DFT results

[r²SCAN] Os2Be2Si in I4/mmm: cell volume per atom = 11.4 Å3/atom
[HSE06] Al3O3N in R-3m: cell volume per atom = 9.0 Å3/atom
[r²SCAN] NaFeZr2F11 in C2/m: cell volume per atom = 14.4 Å3/atom [experiment: volume = 14.17 Å³/atom (293 K, diffraction)]
[r²SCAN] BaPbBeO4 in Pnma: cell volume per atom = 14.7 Å3/atom
[r²SCAN] perovskite CaMoO3: cell volume per atom = 11.8 Å3/atom [experiment: volume = 11.84 Å³/atom (diffraction)]
[r2SCAN+rVV10] Th2NF5 in I41/amd: cell volume per atom = 14.2 Å3/atom
[r²SCAN] NbPtAl in Cmcm: cell volume per atom = 15.7 Å3/atom
[rev-vdW-DF2] Zr2BeP2 in P6_3/mmc: cell volume per atom = 15.4 Å3/atom
[HSE06] K3AsO4 in I-42m: cell volume per atom = 19.0 Å3/atom [experiment: K3AsO4 (Cccm): volume = 15.93 Å³/atom (diffraction)]
[r2SCAN+U+rVV10] WOF4 in I4: cell volume per atom = 13.2 Å3/atom [experiment: WOF4 (C2/m): volume = 14.86 Å³/atom (diffraction)]
[r²SCAN] Th(SO4)(SeO4) in I-4m2: cell volume per atom = 13.9 Å3/atom
[r²SCAN] NaOsO3 in P2_1/m: cell volume per atom = 10.8 Å3/atom
[r²SCAN] Ba3FeN3 in P63/m: cell volume per atom = 22.6 Å3/atom
[r²SCAN] Li2CuO2 in C2/m: cell volume per atom = 9.2 Å3/atom [experiment: Li2CuO2 (Immm): volume = 9.85 Å³/atom (diffraction)]
[r²SCAN] RbSiF5 in R32: cell volume per atom = 16.7 Å3/atom
[r²SCAN] U2Mn in P6/mmm: cell volume per atom = 17.2 Å3/atom
[r2SCAN+rVV10] CuPd2Cl6 in C2/m: cell volume per atom = 22.9 Å3/atom
[r2SCAN+U+rVV10] WCl4 in C2: cell volume per atom = 23.6 Å3/atom
[r²SCAN] LaPtCd in P-62m: cell volume per atom = 23.8 Å3/atom
[HSE06] PrNiO3 in P2_1/c: cell volume per atom = 11.2 Å3/atom [experiment: PrNiO3 (Pnma): volume = 11.09 Å³/atom (diffraction)]
[PBE] MnNiPt in Pmma: cell volume per atom = 13.4 Å3/atom
[r2SCAN+rVV10] Li4Ti4NbVF30 in I41/a: cell volume per atom = 12.6 Å3/atom
[PBEsol] ThTi2H6 in R3: cell volume per atom = 8.8 Å3/atom
[r²SCAN] Re2RuB2 in I4/mmm, spin-restricted: cell volume per atom = 11.5 Å3/atom